Q: What does rev-vdW-DF2 give for Sn4SeS3 (P-1)?
A: The calculated band gap is 0.36 eV.
Experiment gives SnS0.75Se0.25 (alloy, orthorhombic, Pnma) a smallest direct gap of 1.2 eV (film, UV-Vis transmission).